First-principles data

Compound & Space group & System & Functional & Calculated bandgap [eV] & lab value \\
\hline
Ti5Te4 & I4/m & - & HISS & 0.00 & - \\
cadmium polonide(110) slab & F-43m & 9.5 Å film & HSE06 & 1.36 & - \\
Cu2Ba3O6 & I4/mmm & - & optPBE-vdW & 0.00 & - \\
AuTa2(010) slab & Fmmm & 10.6 Å film & HSEsol & 0.00 & - \\
neptunium monoarsenide(001) slab & Fm-3m & 5.7 Å film & PBEsol+SOC & 0.00 & - \\
ZnCd4S5 & Imm2 & - & HSE06 & 2.26 & - \\
Ag2ClBr & Fmm2 & (110) surface, 8.1 Å film & r2SCAN & 2.55 & - \\
AlGaSe3 & Cmc21 & nanosheet, 2 layers & TASK & 3.19 & - \\
magnesium sulphate & I-4 & - & HSEsol & 7.44 & - \\
CuAg5 & - & slab model of the (010) surface, about 8 Å thick ({11-20} on the underlying hexagonal axes), with Zn for the outermost Ag & HSE06 & 0.00 & - \\
AlGaIn2Te4(100) slab & I-42m & 8.3 Å film & HISS & 0.91 & - \\
RuFe3Be4Si4 & Imm2 & - & r2SCAN & 0.27 & - \\
Ir3Y2LaMg3(010) slab & Amm2 & 12.5 Å film & HSE06 & 0.00 & - \\
OsNaOCl4 & C2/m & nanosheet, 1 layer & r2SCAN+D3(BJ) & 0.00 & - \\
scandium orthoniobate & C2/c & - & HISS & 5.80 & ScNbO4 (monoclinic wolframite-type, P2/c): band gap = 4.8 eV (powder, UV-vis diffuse reflectance) \\
HfSrSb2 & R-3m & - & HSE06 & 0.00 & - \\